DFT results

Within hybrid DFT (HSE06), N3 Ta1 Zn2 (Cmc2_1, orthorhombic) is found to have a calculated energy gap of 3.51 eV. In the lab, N3 Ta1 Zn2 (alloy, P63mc) shows a band gap of 2.4 eV (film, UV-Vis absorption).